Computed values

- TiNbGeSi₃ (C2, monoclinic): SevenNet-0 (machine-learned potential) lowest Γ-point phonon frequency excluding acoustic modes (imaginary reported as negative) 100.3 cm^-1
- Ga₂TeSe (P-6m2, hexagonal), +2% uniaxial deformation along [11-20]: HSE06 computed minimum vertical band gap 0.717 eV; vs experiment: GaTe0.5Se0.5 (alloy, monoclinic, C2/m): band gap = 1.8 eV (nanostructure, photoluminescence)
- high-temperature clinoenstatite (magnesium metasilicate) (C2/c, monoclinic), +1% uniaxial deformation along [010]: PBEsol volume 10.9 Å³/atom; vs experiment: unstrained MgSiO3 (Pbca): volume = 10.42 Å³/atom (diffraction)
- calcite-type nickelous carbonate, +1% uniaxial deformation along [11-20]: LDA+U largest local spin magnetic moment μ_spin 1.713 μB; vs experiment: NiCO3 (R-3c): ordered moment = 1.9 μB (for Ni, at 4.5 K, by neutron diffraction, on a powder)
- Ge₃Si₃N₈ (C2, monoclinic): HSE06@PBE computed minimum vertical band gap 4.208 eV
- Si (Ia-3), +2% biaxial strain in the (001) plane, other dimensions held: PET-OMAD-S (machine-learned potential) lowest Γ-point phonon frequency excluding acoustic modes (imaginary reported as negative) 120.7 cm^-1
- CoAgCu4 (Pm): SevenNet-l3i5 (machine-learned potential) B_0 142 GPa
- WV₂ (Fd-3m, cubic), keeping the TaV₂ lattice: PBE B_0 182 GPa
- SrY₂CoO₅ (Immm, orthorhombic), AFM, alternating (001) planes: PBEsol a-axis lattice constant 3.623 Å, lattice parameter b 5.627 Å, c 11.29 Å, mass density 5.832 g/cc, average distance from each atom to its closest neighbor 2.168 Å
- α-Sn (Fd-3m): SCAN volume 35.0 Å³/atom; vs experiment: volume = 34.19 Å³/atom (diffraction)
- CoPtNi (Imm2, orthorhombic), +1.5% uniaxial deformation along [100]: CHGNet 0.3.0 (machine-learned potential) volume 12.6 Å³/atom
- MgFeSe₂ (Cm, monoclinic): PBE mass density 3.948 g/cc, average distance from each atom to its closest neighbor 2.502 Å, a-axis lattice constant 15.27 Å, lattice parameter b 4.179 Å, c 9.753 Å, β (conventional cell) 105.1 deg